When the Ag_i^{0} defect in barium disilicide (BaSi2) in P4332 (48-atom supercell) is calculated with HSE06 (remark: doubtful), the calculated widest gap near the Fermi level is 0.280 eV. When undoped BaSi2 (Pnma) is measured, the band gap is 1.24 eV (diffuse reflectance).